| crystal | symmetry | case | method | remark | result | lab value |
|---|---|---|---|---|---|---|
| Cs$_{6}$OBr$_{3}$Cl | R$\bar{3}$c, rhombohedral | - | SevenNet-0 (machine-learned potential) | - | formation enthalpy -1.70 eV atom⁻¹ | - |
| chalcopyrite MgSiN2 | I-42d | neutral Si vacancy, 32-atom cell, from the pure elements | PBEsol | - | E$_{form}$ 11.77 eV | - |
| CaF2 | Pnma | - | PBE0@PBE | - | calculated band gap 10.92 eV | CaF2 (Fm-3m): band gap 11.8 eV |
| LaYTa2O8 | P2 | - | PBE | doubtful: it includes the strain energy of another functional's geometry | formation enthalpy -3.27 eV atom⁻¹ | - |
| SnSi4C5 | P3m1 | Ga substituting for Si (site 1 of 4), 1 in 16 | PBEsol | doubtful | average distance from the impurity site to the 4 nearest atoms 2.016 Å | - |
| InLiO | P4/mmm, tetragonal | - | LDA | - | formation enthalpy -1.36 eV atom⁻¹ | - |
| zircon-type HfSiO$_{4}$(110) surface | - | 7.0 Å thick | PBE | - | calculated lowest direct band-gap energy E$_{dir}$ 4.221 eV | - |
| ordered Ga$_{0.5}$Al$_{0.5}$P$_{0.5}$Sb$_{0.5}$ | P3m1, trigonal | lead incorporated on the gallium sublattice, on 1 of 9 sublattice sites | PBE | - | unit-cell parameter a 4.155 Å; c 6.867 Å; average distance from the impurity site to the 4 nearest atoms 2.817 Å; change in average atomic volume 2.266 % | - |
| AlGaTeSe | - | sheet | PBE | - | mixing enthalpy ΔH$_{mix}$ with respect to Al$_{2}$TeSe and Ga$_{2}$TeSe in the same 2D structure -12.96 meV atom⁻¹ | - |
| orthorhombic CaCl$_{2}$(010) surface | Pnnm, orthorhombic | 9.6 Å thick | r2SCAN | - | average nearest-neighbor distance 2.696 Å; slab thickness d between the centres of the outermost atoms 8.953 Å; separation of the closest pair of atoms 2.658 Å | - |
| Mg$_{4}$Ni$_{3}$(001) surface | C2/m, monoclinic | 5.3 Å thick | r2SCAN | - | average nearest-neighbor distance 2.434 Å; slab thickness d between the centres of the outermost atoms 3.400 Å; separation of the closest pair of atoms 2.237 Å | - |
| Pb$_{3}$S$_{2}$Se | P$\bar{3}$m1, trigonal | tin incorporated on the lead sublattice (site 1 of 4), on 1 of 18 sublattice sites | PBEsol | - | unit-cell parameter a 4.207 Å; c 20.63 Å; average distance from the impurity site to the 6 nearest atoms 2.935 Å; change in average atomic volume -0.514 % | - |
| Mo$_{3}$W$_{3}$CoIr | R3, rhombohedral | - | PBE | - | density of states within about 0.4 eV of the Fermi energy 1.125 states/eV per atom; spin polarization P close to the Fermi level -6.70 %; max. atomic spin moment m$_{s}$ 1.029 Bohr magnetons; E$_{mix}$ (ref. Mo$_{6}$CoIr and W$_{6}$CoIr, both Pm$\bar{3}$) -4.362 meV atom⁻¹ | - |
| TaMoN$_{2}$ | P3m1, trigonal | - | PBEsol | - | unit-cell parameter a 2.873 Å; c 11.46 Å | - |
| K$_{2}$PtC$_{2}$(11$\bar{2}$0) surface | P$\bar{3}$m1, trigonal | 5.2 Å thick | HSE06@PBE | - | conduction band minimum below the vacuum level 0.62 eV | - |
| ordered Hf$_{0.5}$Zr$_{0.5}$C(11$\bar{2}$0) surface | R$\bar{3}$m, rhombohedral | 6.6 Å thick | LDA | doubtful | density of states within about 0.2 eV of the Fermi energy 0.238 states/eV per atom | - |